TaNb4N5 in C2/m | GGA-PBE | V/N 10.8 Å^3/atom
WRe in Cmmm, -2% biaxial strain in the (100) plane | GGA-PBEsol (remark: doubtful: differences from other cells or methods may come from unequal k-meshes, smearings or other settings; without LO-TO splitting) | ω_max(Γ) 222 1/cm
IrCoSi2 in P21, -2.4% uniaxial strain along [001] | MACE-MPA-0 (machine-learned potential) | V/N 12.0 Å^3/atom
Ta3NbC4 in I4/mmm | GGA-PBEsol | formation energy from the elements -0.67 eV per atom
PbCaRu2O6 in I-42m | WC | total magnetic moment per atom 0.33 μB per atom
NaVO2 in C2/m | GGA-PBE | total magnetic moment per atom 0.00 μB per atom
CdZn5STe5 in P3m1 | r²SCAN | formation energy from the elements -0.57 eV per atom
GaAlNP in P3m1 | PBE+D3(BJ) | V/N 15.2 Å^3/atom
NiAs-type MnTe, spins ferromagnetic | GGA-PBEsol | calculated E_g 0.00 eV [lab value: MnTe (NiAs type, P63/mmc): band gap 1.3 eV]
MnZn in Pm-3m | PET-OMat-S (machine-learned potential) | V/N 13.6 Å^3/atom [lab value: volume 14.47 Å³/atom (diffraction)]
InPS4 in I-4, -2% biaxial strain in the (001) plane | SevenNet-0 (machine-learned potential) | V/N 25.3 Å^3/atom [lab value: unstrained InPS4 (I-4): volume 23.87 Å³/atom (diffraction)]
Sr2HfNbO6 in P4/mmm, +2.25% uniaxial strain along [110], other dimensions held | PET-OMAD-S (machine-learned potential) | strain energy 6.849 meV atom⁻¹ | uniaxial normal stress (compression negative) 7.051 GPa
rutile VO2 in P42/mnm, +2.4% biaxial strain in the (001) plane | MACE-MPA-0 (machine-learned potential) | strain energy 6.786 meV atom⁻¹ | mean in-plane stress σ_∥ (positive = tensile) 3.387 GPa
Ga2BP3 in Imm2, at 20 GPa | r²SCAN | V/N 14.8 Å^3/atom
ZrNbMn in Imma, -0.8% uniaxial strain along [001] | PW91 | DOS near E_F (about ±0.2 eV) 0.885 states/eV per atom | spin polarization near the Fermi level 9.28 % | largest local spin magnetic moment μ_spin 0.481 μ_B
Co2NiSi6 in Cmmm | r²SCAN (remark: doubtful: it includes the strain energy of another functional's geometry) | formation energy from the elements -0.42 eV per atom
IrNiSi2 in Pmm2, +2% biaxial strain in the (001) plane | r²SCAN | DOS near E_F (about ±0.2 eV) 0.283 states/eV per atom | Fermi-surface average of v_F 5.495 10⁵ m/s
TaWCu6 in P-6m2 | GGA-PBEsol | formation energy from the elements 0.29 eV per atom
ZrTiC2 in Pmmn | GGA-PBEsol | formation energy from the elements -0.74 eV per atom
InGaAlP3 in Cm | HSE06@PBE | calculated smallest valence-to-conduction band gap at the same k-point 2.251 eV
GaAlO3 in Cm, -3% biaxial strain in the (001) plane | GGA-PBEsol | maximum first-shell Ga–neighbour separation r_max 2.030 Å | ε_⊥ (normal to the (001) plane) 2.107 %
SnSb2Se2Te2 in R-3m, -1.6% biaxial strain in the (0001) plane | GGA-PBEsol | V/N 27.4 Å^3/atom
CuPt-ordered InGaAs2 in R3m | PBEsol0 | calculated E_g 0.69 eV [lab value: Ga0.5In0.5As (alloy): band gap 0.8 eV (polycrystal, 100 K, direct, n = 5e16 to 2.5e18 cm-3, photoconductivity)]
cubic perovskite BaTiO3 | GGA-PBEsol | D_calc 6.148 g/cm3 | average nearest-neighbor distance 2.154 Å | lattice parameter along the a axis 3.979 Å | shortest Ti nearest-neighbor distance 1.989 Å [lab value: density 6.02 g/cm³ (cubic), a = 4.012 Å (perovskite)]